With RPBE, we obtain for α-quartz GeO2 (P3121) (compare: structure) a volume in RPBE of 15.13 Å³ per atom and a formation energy in RPBE of -1.467 eV per atom. Measurements on it find a volume of 13.53 Å³/atom (diffraction) and a formation enthalpy of -550 kJ/mol, or -1.9 eV/atom (298 K, thermochemical tables).
Calculations on RaB2O3F2 (#150) with HSE yield a magnetic moment of 0.0 μB/atom.
With HSE06+D3, we obtain for ordered Cd0.5Zn0.5Cl2 (#13) a theoretical band gap of 5.3 eV.
With r²SCAN, we obtain for CuCs4O3 (#63) (remark: the magnetic order is undecided) a magnetic moment of 0.1 μB/atom.
With the free ion's multiplets, we obtain for sodium europium double molybdate (NaEuMo2O8) (#82) a free f ion's effective moment at 300 K of 3.1 μB.
With r²SCAN, we obtain for PtMnCl6 (#225) a formation energy of -0.8 eV/atom.
With HSEsol, we obtain for RhCuK2Cl6 (#128) a magnetic moment of 0.0 μB/atom.
With r²SCAN, we obtain for shcherbinaite (divanadium pentoxide) a magnetic moment of 0.0 μB/atom.
With HSE06+D3, we obtain for RaCdSiTe4 (I222) a theoretical band gap of 1.4 eV.
With HSE, we obtain for TlRbO2 (#122) a theoretical least direct gap of 1.70 eV.
With r²SCAN, we obtain for the (111) surface of ZrCd2Tl (P4/mmm) a work function of 4.1 eV.
With GGA-PBE, we obtain for fluorite europous fluoride a density of 6.21 g/cm³, a cohesive energy of 5.18 eV/atom and a states at Fermi level of 0.15 per eV per atom. Experiment gives EuF2 (Fm-3m) a density of 6.5 g/cm³ (cubic).
With r2SCAN+rVV10, we obtain for bismuth sesquioxide (Bi2O3) (#36) a shear modulus of 13 GPa and a Young's modulus of 33 GPa. In the lab, Bi2O3 (β (tetragonal)) shows a Young's modulus of 90 GPa (490 nm film on fused quartz, (021) oriented, nanoindentation).
Calculations on Al3CuPt4 (#55) with GGA-PBE yield a bulk modulus of 180 GPa.
With the RPA on formation and cohesion (on PBEsol's orbitals), we obtain for BaNa4P2 (#166) a cohesive energy by the RPA of 2.43 eV per atom and a formation energy by the RPA of -0.64 eV per atom.
Calculations on PbBaTeO6 (#182) with HSE yield a theoretical least direct gap of 3.48 eV.
Calculations on cadmium carbodiimide (CdCN2) (#166) with GGA-PBE yield a magnetic moment of 0.0 μB/atom.
With GGA-PBE, we obtain for Ru2SrGeB (#22) a density of 6.77 g/cm³, an energy above competing phases of 77 meV/atom, a cohesive energy of 5.36 eV/atom and a states at Fermi level of 0.38 per eV per atom.
With r²SCAN, we obtain for In2ZnPd3Zr2 (#115) a shear modulus of 34 GPa and a Young's modulus of 93 GPa.
Calculations on YbSO4 (#181) with GGA-PBE yield a magnetic moment of 0.0 μB/atom.
With r2SCAN+rVV10, we obtain for lutetium oxide bromide (LuOBr) (#62) a volume of 19 Å³/atom. When LuOBr (P4/nmm) is measured, the volume is 19.73 Å³/atom (293 K, diffraction).
With r²SCAN, we obtain for KCuWS4 (I-4) a magnetic moment of 0.0 μB/atom.
With GGA-PBE, we obtain for EuNa4Si2Se6 (#5) a largest atomic moment of 6.84 μB, a magnetisation of 0.24 T and a lead of parallel spins over the best other order of 0.0 meV per magnetic atom.
Calculations on Bi2PtTi4 (#140) with r²SCAN yield a magnetic moment of 0.6 μB/atom.
Calculations on Ni3O4H (#12) with r2SCAN+U yield a formation energy of -1.1 eV/atom.
With r²SCAN, we obtain for Fe2NaAs2 (#6) a magnetic moment of 0.0 μB/atom.
Calculations on ThK2F6 (#162) with PBE0 yield a magnetic moment of 0.0 μB/atom.
Calculations on manganous oxide (MnO) (#136) (transition: Néel) with r2SCAN+U fit to orders yield a Curie-Weiss temperature by the fit to orders of -780 K. Experiment gives MnO (fcc, Fm-3m) a Curie-Weiss temperature of -610 K.
With r2SCAN+rVV10, we obtain for hafnium(IV) selenite (Hf(SeO3)2) (#12) (orbitals: Hf O Se) a share of Se p at the top of a free layer's filled states of 13 %, a share of Hf s at the bottom of a free layer's empty states of 1 %, a share of Hf d at the bottom of a free layer's empty states of 60 %, a share of O s at the bottom of a free layer's empty states of 5 %, a share of O p at the bottom of a free layer's empty states of 7 % and a share of Se s at the bottom of a free layer's empty states of 6 %.
With r²SCAN, we obtain for gamma-caesium tin bromide a density of 4.17 g/cm³, an energy above competing phases of -9 meV/atom and a cohesive energy of 2.95 eV/atom.
With GGA-PBE, we obtain for Cd2AgI7 (#24) a density of 1.29 g/cm³, an energy above competing phases of 32 meV/atom and a cohesive energy of 1.72 eV/atom.
Calculations on MoCrCl6 (#146) with r2SCAN+U yield a largest atomic moment of 2.77 μB, a magnetisation of 0.00 T and a lead of parallel spins over the best other order of -8 meV per magnetic atom.